At the r2SCAN level, BaCu5P3 (space group Cmcm) shows a volume per atom of 16 A^3/atom.

At the r²SCAN+rVV10 level, Sn5MgTe6 (space group C2/m) shows a volume per atom of 31 A^3/atom.

At the r2SCAN level, PtPdFe (space group C2/c) shows a volume per atom of 14 A^3/atom.

According to r2SCAN, sodium metatantalate (space group Cmcm) has a volume per atom of 12 A^3/atom. In the lab, NaTaO3 (Pnma) shows a volume of 12.54 Å³/atom (diffraction).

At the r2SCAN level, W2NbTaB4 (space group Pmm2) shows a volume per atom of 11 A^3/atom.

According to r2SCAN, Ag2PdLa2 (space group Amm2) has a volume per atom of 25 A^3/atom.

At the r²SCAN+rVV10 level, CaSb2F12 (space group C2) shows a volume per atom of 14 A^3/atom.

At the r2SCAN level, ULi12N6 (space group R-3) shows a volume per atom of 11 A^3/atom.

According to r2SCAN, Cr5GaSe8 (space group C2/m) has a volume per atom of 21 A^3/atom.

According to r2SCAN, NbTa2Si6 (space group C222) has a volume per atom of 14 A^3/atom.

At the r²SCAN+rVV10 level, SnCs2BrCl3 (space group I4mm) shows a volume per atom of 38 A^3/atom.

According to r²SCAN+rVV10, Cs5PtAs2 (space group P63/mmc) has a volume per atom of 40 A^3/atom.